DFT results

We ran r²SCAN+U+rVV10 on K2CdVCl6 in Fm-3m and found that its volume is 25.7 Å³/atom.
We ran r²SCAN on LaIn5Al in P4/mmm and found that its volume is 26.3 Å³/atom.
We ran r²SCAN on LuNi4As2 in P42/mnm and found that its volume is 13.5 Å³/atom.
When Ni9GaAs2 in P4/mmm is calculated with r²SCAN, the volume is 11.1 Å³/atom.
We ran r²SCAN on Rb3Ba2RuO6 in C2/m and found that its volume is 18.6 Å³/atom.
When Y2Rh5P2 in P4/mmm is calculated with r²SCAN, the volume is 16.0 Å³/atom.
When Mg2FePt9 in P4/mmm is calculated with r²SCAN, the volume is 15.0 Å³/atom.
When PrNiP in P63/mmc is calculated with r²SCAN, the volume is 18.6 Å³/atom.
We ran r²SCAN on Li2SrTiO4 in P3121 and found that its volume is 12.3 Å³/atom.
When Cu2CoBr4 in I-42m is calculated with r²SCAN+U+rVV10, the volume is 24.4 Å³/atom.
We ran r²SCAN on ZnSc5Se4 in I4/m and found that its volume is 20.4 Å³/atom.
When SrSbBr in P21/m is calculated with r²SCAN+rVV10, the volume is 30.2 Å³/atom.
In experiments on KSnSb (P63mc), the volume is 35.89 Å³/atom (diffraction). When KSnSb in P63mc is calculated with r²SCAN+rVV10, the volume is 35.9 Å³/atom.
When Ca2GaSi2 in C2/m is calculated with r²SCAN, the volume is 22.4 Å³/atom.
When Ba2Ir3CuSn4 in P-4m2 is calculated with r²SCAN, the volume is 23.5 Å³/atom.
We ran r²SCAN+rVV10 on Fr3KSe2 in P-4m2 and found that its volume is 48.3 Å³/atom.
We ran r²SCAN on YAuOTe in P4/nmm and found that its volume is 20.3 Å³/atom.
We ran r²SCAN on NbMnP2 in Pnma and found that its volume is 14.7 Å³/atom.
When La2NiGa7 in P-4m2 is calculated with r²SCAN, the volume is 19.4 Å³/atom.
We ran r²SCAN on GdRu2Al10 in Cmcm and found that its volume is 16.1 Å³/atom.
We ran r²SCAN+rVV10 on C12H8CoCuN8O4 in C2/c and found that its volume is 12.5 Å³/atom.
We ran r²SCAN on Sc6GeAs3P2 in C2/m and found that its volume is 20.0 Å³/atom.
When Ce2ThO6 in Immm is calculated with r²SCAN, the volume is 13.8 Å³/atom.
When Mg3PdGa3 in C2/m is calculated with r²SCAN, the volume is 17.9 Å³/atom.
We ran r²SCAN on HfZr3Ti in Cmcm and found that its volume is 21.9 Å³/atom.
We ran r²SCAN on V5MnFe6 in Cmmm and found that its volume is 12.5 Å³/atom.
We ran r²SCAN on strontium monosilicide in Cmcm and found that its volume is 27.8 Å³/atom.
When Ba2Sr3In2 in C2/m is calculated with r²SCAN, the volume is 44.8 Å³/atom.
We ran r²SCAN on ScMgPdAu in F-43m and found that its volume is 17.6 Å³/atom.
When PbPa2Se6 in P-31m is calculated with r²SCAN+rVV10, the volume is 31.1 Å³/atom.
We ran r²SCAN on Ca3Cu2Sn3 in Cmcm and found that its volume is 24.1 Å³/atom.
We ran r²SCAN+U on TlMn3(CO3)4 in R32 and found that its volume is 11.3 Å³/atom.